| Crystal | Symmetry | Case | Theory | Remark | Result | observed |
|---|---|---|---|---|---|---|
| cubic perovskite RuBaO<sub>3</sub> | - | - | r²SCAN | - | magnetic moment 0.46 μB/atom | saturation moment per atom = 0.16 μB (3C cubic perovskite) |
| InGa2Al3Sb6 | Pm | neutral Ga vacancy (site 1 of 2), 48-atom cell, from the pure elements | GGA-PBEsol | doubtful | formation energy 1.96 eV | - |
| Sb<sub>2</sub>SeTe<sub>2</sub> | No. 10 | freestanding sheet, number of layers: 1 | HSE12 | - | calculated energy gap 1.05 eV | bulk Sb2SeTe2 (alloy, R-3m): band gap = 0.38 eV (4.2 K, infrared transmission) |
| AlScCu<sub>2</sub>Sr<sub>2</sub>N<sub>2</sub> | No. 74 | - | HSE | - | E<sub>form</sub> -0.47 eV/atom | - |
| intermetallic Ba<sub>5</sub>Sr<sub>4</sub>Mg | No. 123 | - | GGA-PBEsol | - | mean density of states in a window of roughly ±0.2 eV centred on E<sub>F</sub> 1.458 states/eV per atom | - |
| intermetallic Ba<sub>8</sub>RhAu<sub>2</sub>Cu | No. 10 | neutral Ba vacancy (V<sub>Ba</sub>) (next to 2 Au and 1 Rh), relative to the pure elements, supercell of 24 atoms | r²SCAN | - | formation energy 1.86 eV | - |
| Ti3Al | Pmmn | (001) surface, 10.1 Å film | DFT-LDA | doubtful: it includes the strain energy of another functional's geometry | specific surface energy 2.22 J/m2 | - |
| intermetallic FeNi<sub>5</sub>(010) surface | No. 65 | 10.4 Å thick | PBEsol+DMFT | - | largest long-lived d-shell local moment in the paramagnetic state 2.449 μB; highest instantaneous on-site magnetic moment of the d electrons 2.697 μB | - |
| In<sub>2</sub>B<sub>25</sub>P<sub>27</sub> | No. 160 | far configuration | DD-PBE0 | - | calculated largest gap near E<sub>F</sub> 1.493 eV; calculated gap between the highest occupied and lowest unoccupied levels 1.493 eV | - |
| monoclinic Sc<sub>2</sub>O<sub>3</sub> | - | Ti incorporated on the Sc sublattice (Ti<sub>Sc</sub>) (site 2 of 3), on 1 of 18 sublattice sites | HSE | doubtful: it includes the strain energy of another functional's geometry | energy of substitution 1.80 eV | - |
| Mn2ZnGa | Fm-3m | - | HSE | - | magnetic moment 1.95 μB/atom | - |
| intermetallic LaYGa<sub>2</sub> | No. 123 | neutral Y on the Ga site (Y<sub>Ga</sub>), 32-atom simulation cell | r²SCAN | - | mean outward relaxation of the nearest neighbours around the defect 0.142 Å; maximum host-atom displacement 0.319 Å | - |
| Sr2MnTe2F2 | P-4m2 | - | HSE | - | calculated largest gap near E<sub>F</sub> 2.605 eV; calculated gap between the highest occupied and lowest unoccupied levels 2.605 eV; maximum spin magnetic moment on a single atom 4.530 μB | - |
| Au3Cu2 | Immm | - | GGA-PBEsol | without LO-TO splitting | highest optical phonon frequency at Γ 198 1/cm | - |
| TiV3N4 | Pm-3m | - | DFT-LDA | - | mean density of states in a window of roughly ±0.4 eV centred on E<sub>F</sub> 0.714 states/eV per atom | - |
| Zn<sub>4</sub>SSe<sub>3</sub>(010) surface | No. 8 | 5.9 Å thick | r²SCAN | - | calculated smallest direct gap 2.570 eV | - |